orthorhombic CuGeO₃ by r2SCAN0 (remark: in its own antiferromagnetic order) -> total magnetic moment per atom 0.0 μB per atom
NaV₂O₅ (sodium vanadium oxide) (Pmmn) by DFT-PBE -> total (electronic + ionic) dielectric constant 12 [expt.: static permittivity = 7.5 (single crystal, along c, far-infrared interference fringes at 1.2 THz)]
Fe3Al2Si4 (Cmcm) by vdW-DF2 -> total magnetic moment per atom 0.0 μB per atom
α-Co (P6₃/mmc) by PBE0 -> mean atomic volume 13 A^3/atom [expt.: volume = 11.08 Å³/atom (diffraction)]